First-principles data

* InGa2AlSe6 [R3], -2% uniaxial strain along [0001]: GGA-PBEsol cell volume per atom 21.8 A^3/atom
* WRuIrPt [#25]: MACE-MPA-0 (machine-learned potential) cell volume per atom 14.8 A^3/atom
* MnFeNi4Pd2 [#115]: PET-OMat-S (machine-learned potential) cell volume per atom 12.4 A^3/atom
* WMoAl10 [#149], biaxially strained by -1% in the (0001) plane: PET-OMAD-S (machine-learned potential) cell volume per atom 14.9 A^3/atom
* Ag2GeS3 [#36]: rSCAN cell volume per atom 22.3 A^3/atom [measured: volume 22.06 Å³/atom (diffraction)]
* α-V2O5: GGA-PBE cell volume per atom 13.3 A^3/atom [measured: volume 12.80 Å³/atom (292 K, diffraction)]
* InGaSe3 [R3c]: SevenNet-0 (machine-learned potential) cell volume per atom 25.6 A^3/atom
* K2TaNbO6 [#225]: SevenNet-0 (machine-learned potential) cell volume per atom 13.2 A^3/atom
* Ca2ZrTiO6 [P4/mmm]: SevenNet-l3i5 (machine-learned potential) cell volume per atom 13.1 A^3/atom
* CdHg3Se4 [#215]: GGA-PBEsol cell volume per atom 28.8 A^3/atom
* ScInN2 [#156], at p = 5 GPa: GGA-PBEsol cell volume per atom 14.3 A^3/atom
* W3MoO12 [#75]: PET-MAD-S 1.6 (machine-learned potential) cell volume per atom 13.6 A^3/atom
* Pb2BeSn2Te5 [#99]: PET-MAD-S 1.6 (machine-learned potential) cell volume per atom 30.5 A^3/atom
* 3R-WS2: rVV10 cell volume per atom 18.6 A^3/atom [measured: volume 17.74 Å³/atom (diffraction)]
* Ge2HfTiO6 [I4mm]: MACE-MPA-0 (machine-learned potential) cell volume per atom 13.6 A^3/atom
* GeSnS2Se2 [#156]: r2SCAN+D3(BJ) cell volume per atom 23.0 A^3/atom
* Cd3Zn5S8 [P3m1]: SevenNet-l3i5 (machine-learned potential) cell volume per atom 22.4 A^3/atom
* AgNS3 [#161]: SevenNet-l3i5 (machine-learned potential) cell volume per atom 19.3 A^3/atom
* Cs2ZnSeSO6 [#166], biaxially strained by +0.5% in the (0001) plane: GGA-PBEsol cell volume per atom 16.9 A^3/atom
* GaAlNP [Pmc21]: GGA-PBE cell volume per atom 15.4 A^3/atom
* Mg4Ga2O7 [P63/mmc]: PET-OMat-S (machine-learned potential) cell volume per atom 11.6 A^3/atom
* cubic Cs3Sb [#225]: r²SCAN cell volume per atom 49.2 A^3/atom
* Ag2PbAsI [#156], biaxially strained by +1.5% in the (0001) plane: GGA-PBEsol cell volume per atom 27.1 A^3/atom
* Ti3Nb2CN4 [R3m], +1% uniaxial strain along [0001]: PET-OMAD-S (machine-learned potential) cell volume per atom 9.9 A^3/atom
* CuVSiO4 [Cmcm]: PBE+U cell volume per atom 10.6 A^3/atom
* wüstite (FeO), biaxially strained by -2% in the (001) plane: PET-OMat-S (machine-learned potential) cell volume per atom 10.5 A^3/atom [measured: unstrained FeO (Fm-3m): volume 10.12 Å³/atom (298 K, diffraction)]
* BaSrHf2O6 [#44], at p = 10 GPa: r²SCAN cell volume per atom 13.4 A^3/atom
* rock-salt TiN [Fm-3m], -3.6% uniaxial strain along [111]: GFN1-xTB (tight binding) cell volume per atom 9.1 A^3/atom [measured: unstrained TiN (Fm-3m): volume 9.49 Å³/atom (diffraction)]
* MgCdZn2Se4 [#156]: SevenNet-l3i5 (machine-learned potential) cell volume per atom 26.1 A^3/atom
* Ga3P2N [#36], under uniaxial strain of +1.6% in the [001] direction: GGA-PBEsol cell volume per atom 16.8 A^3/atom
* GaTe [#221]: PW91 cell volume per atom 25.2 A^3/atom [measured: GaTe (C2/m): volume 29.94 Å³/atom (diffraction)]
* ZnTe [#216], at p = 1 GPa: r²SCAN cell volume per atom 27.7 A^3/atom [measured: ZnTe (F-43m) at ambient pressure: volume 28.22 Å³/atom (diffraction)]